Calculated properties

When BaSe (Fm-3m) is measured, the formation enthalpy is -89 kcal/mol (298.15 K).
Q: What does RPBE give for rock-salt BaSe (Fm-3m)?
A: The formation energy from the elements is -2.03 eV per atom.

In experiments on CeSi (Pnma), a = 8.3, b = 3.955, c = 5.952 Å (diffraction, on the paper's own axes).
Q: What does PBE+D3 give for CeSi (Pnma)?
A: The a is 8.100 Å, the b is 3.829 Å and the length of lattice vector c is 5.761 Å.

When NaSc(SeO3)2 (Pnma) is measured, the optical gap is 5.5 eV (298 K, UV-vis diffuse reflectance).
Task: estimate the LAK result for NaSc(SeO3)2 (Pnma).
Answer: computed min. direct gap 4.46 eV

Task: estimate the DFT-HSE06 result for Ni2NbSn (Fm-3m).
Answer: formation energy from the elements -0.28 eV per atom

Task: estimate the PBE+D3 result for SiP2O7 (Pa-3) (remark: the highest polar mode's).
Answer: TO phonon frequency at Γ 1181 1/cm

In the lab, CuSO4·5H2O (P-1) shows a volume of 8.55 Å³/atom (295 K, diffraction).
Q: What does SCAN give for CuSO4·5H2O (P-1)?
A: The mean atomic volume is 8.4 Å^3/atom.

Experimentally, TiC (Fm-3m) has a shear modulus of 188 GPa (isotropic average), a Young's modulus of 451 GPa (NaCl type, 298 K), a Poisson's ratio of 0.19 (face centered cubic), a C11 of 500 GPa (NaCl structure) and a C12 of 113 GPa (cubic, single crystal, 298 K).
Q: What does r²SCAN+D3 give for rock-salt TiC (Fm-3m)?
A: The isotropic shear modulus is 199 GPa, the E (polycrystalline average) is 480 GPa, the isotropic transverse contraction ratio is 0.204, the elastic stiffness constant C11 is 554 GPa, the elastic stiffness constant C12 is 129 GPa and the elastic stiffness constant C13 is 129 GPa.

Q: What does vdW-DF-cx give for Ta2NiS5 (Cmcm)?
A: The formation energy from the elements is -0.98 eV per atom.